Simulation summary

| Crystal | Space group | System | Method | Remark | E_vac − E_VBM [eV] | measured |
|---|---|---|---|---|---|---|
| 2H-WSSe | P63mc | sheet, 3 layers | DFT (LDA) | doubtful | 4.04 | - |
| HgGeNAs | P3m1 | (11-20) surface, 5.8 Å film | DFT-PBE | - | 4.79 | - |
| cubic GaP | - | (110) surface plane, film thickness 9.6 Å | PBE+D3(BJ) | - | 5.29 | ionisation energy = 5.95 eV ((110) face) |
| PdTeSe | P3m1, trigonal | (11-20) surface plane, film thickness 3.9 Å | DFT (LDA) | - | 4.78 | - |
| Sr₃P₄ | Fdd2, orthorhombic | (010) surface plane, film thickness 4.3 Å | rSCAN | - | 3.36 | - |
| WMo2S3Se3 | Cm | sheet, 2 layers | r2SCAN+D3(BJ) | doubtful | 5.12 | - |
| chalcopyrite CdSnAs₂ | I-42d, tetragonal | (110) surface plane, film thickness 6.5 Å | HSE06+D3(BJ) | - | 5.37 | - |
| gray tin (Sn) | - | (110) surface plane, 11.6 Å slab, dangling bonds saturated with H | DFT-PBE | - | 4.54 | - |
| monoclinic Ga₂Se₃ | - | (010) surface plane, film thickness 5.8 Å | optB88-vdW | - | 5.65 | - |
| MoS₂ | - | P_{S} in a sheet, 1-in-24 replacement | DFT-PBEsol | doubtful | 5.87 | - |
| hexagonal Li₃P | - | (11-20) surface plane, film thickness 4.2 Å | HSE06@PBE | - | 3.55 | - |
| AgBiPI | R3m, rhombohedral | (11-20) surface plane, film thickness 8.1 Å | DFT-HSE06 | - | 5.30 | - |
| Si-III | - | (001) surface plane, 6.7 Å slab, dangling bonds saturated with H | PBE+rVV10L | - | 4.41 | - |
| cubic BP | - | (110) surface plane, film thickness 20.8 Å | DFT-HSE06 | - | 5.92 | - |
| wurtzite InN | - | (10-10) surface plane, film thickness 6.2 Å | DFT-PBE | - | 5.18 | - |
| VF₄ | - | O_{F} (1-fold site) in a sheet, 6.25% O-doped | PBE+U | doubtful | 9.16 | - |